DFT results

Within DFT-HSE06, ZnGa2S4 (P21/m) is found to have a theoretical E_gap of 2.5 eV. As measured, LaIrP (I41md) has a band gap of 0 eV (a metal, no gap). Within DFT-r2SCAN, LaIrP (P213, No. 198) is found to have a theoretical E_gap of 0.0 eV. LiBiO2 (R-3m, No. 166) was studied in DFT-HSE06, where its theoretical E_gap equals 3.0 eV. Within DFT-r2SCAN, EuOs2P2 (I4/mmm, No. 139) is found to have a theoretical E_gap of 0.0 eV. Sr2MnFeO6 (P3m1) was studied in r2SCAN+U, where its theoretical E_gap equals 0.4 eV. Within DFT-HSE06, PbF4 (I4/mmm, No. 139) is found to have a theoretical E_gap of 3.9 eV. Within r2SCAN+rVV10, HfBrCl (P3m1, No. 156) is found to have a theoretical E_gap of 0.9 eV. Within DFT-r2SCAN, NaReN2 (P-6m2) is found to have a theoretical E_gap of 0.2 eV. Zr2MoRh (Fm-3m, No. 225) was studied in r2SCAN+rVV10, where its theoretical E_gap equals 0.0 eV. NaRu2As2 (I4/mmm) was studied in r2SCAN+rVV10, where its theoretical E_gap equals 0.0 eV. As measured, CuAlGeSe4 (tetragonal) has a band gap of 2.25 eV. Within DFT-HSE06, CuAlGeSe4 (I-4, No. 82) is found to have a theoretical E_gap of 1.4 eV. CuBe3Al2 (R-3m, No. 166) was studied in DFT-r2SCAN, where its theoretical E_gap equals 0.0 eV. Within r2SCAN+rVV10, NiPtO4 (P2/m, No. 10) is found to have a theoretical E_gap of 0.6 eV. Within DFT-HSE06, YScS3 (Pnma, No. 62) is found to have a theoretical E_gap of 2.7 eV. Within DFT-HSE06, YGa3Br6 (R3, No. 146) is found to have a theoretical E_gap of 3.7 eV. Ba3Al2Si2H2 (R-3m) was studied in r2SCAN+rVV10, where its theoretical E_gap equals 0.0 eV. Within DFT-HSE06, CsCu2NbTe4 (Pma2, No. 28) is found to have a theoretical E_gap of 1.6 eV. Within DFT-r2SCAN, Ba2La2Al8H (Pmm2) (no spin) is found to have a theoretical E_gap of 0.0 eV. Within r2SCAN+rVV10, W2O2Se5 (C2/c) is found to have a theoretical E_gap of 1.2 eV. TlYO2Br2 (P21/m, No. 11) was studied in r2SCAN+rVV10, where its theoretical E_gap equals 2.2 eV. Within DD-r2SCANH, Li2CaO2 (P-3m1, No. 164) is found to have a theoretical E_gap of 8.2 eV. PdAu2TiO6 (C2/m) was studied in DFT-HSE06, where its theoretical E_gap equals 1.8 eV. In the lab, PdTa2Se6 (C2/m) shows a band gap of 0 eV (a metal, no gap). Within r2SCAN+rVV10, PdTa2Se6 (C2/m, No. 12) is found to have a theoretical E_gap of 0.0 eV. Within DFT-r2SCAN, Na2SnF6 (P-31m) is found to have a theoretical E_gap of 6.3 eV.